First-principles data

* Ag₂Mg₂Pd₃ (space group R3̄m): r2SCAN absorption cross section per particle volume (C_abs/V) for a small sphere immersed in water, 400 to 700 nm 27 μm²/μm³, absorption cross section per particle volume (C_abs/V) for a small sphere immersed in water, 700 to 1350 nm 5.1 μm²/μm³
* BaLaAuSe3 (space group P21/m): HSE06 calculated band-gap energy 1.41 eV
* CdS (space group R3m): r2SCAN+rVV10 calculated minimum vertical gap between the valence and conduction bands 1.54 eV; vs measured: CdS (P63mc): band gap = 2.42 eV
* perovskite MnNdO₃: r2SCAN+U rigidity modulus 68.9 GPa, elastic modulus (E) 179 GPa, Poisson's ratio (μ) 0.30, crystal density 6.80 g/cm3, hydrostatic bulk modulus 141 GPa, Ranganathan–Ostoja-Starzewski anisotropy index 0.95
* Ga₂Rh₉W (space group P4/mmm): r2SCAN volume 13.9 Å^3/atom
* Ga₆HfNb (space group P4/mmm): r2SCAN volume 16.2 Å^3/atom
* BaRh6SiSb3 (space group P-6m2): r2SCAN Ba 5p electron count per atom (filled states) 5.9, band center ε_5p − EF of occupied Ba states -13.39 eV, Rh 4d electron count per atom (filled states) 8.5, band center ε_4d − EF of occupied Rh states -2.70 eV, Si 3p electron count per atom (filled states) 2.6, band center ε_3p − EF of occupied Si states -4.55 eV
* Rh₂Sb₃Sr₃ (space group Cmcm): r2SCAN+rVV10 ε2 at 0.5 eV excluding the intraband (Drude) term 35, ε2 at 0.75 eV excluding the intraband (Drude) term 19, ε2 at 1 eV excluding the intraband (Drude) term 15, ε2 at 1.25 eV excluding the intraband (Drude) term 13, ε2 at 1.5 eV excluding the intraband (Drude) term 16, ε2 at 2 eV excluding the intraband (Drude) term 8.7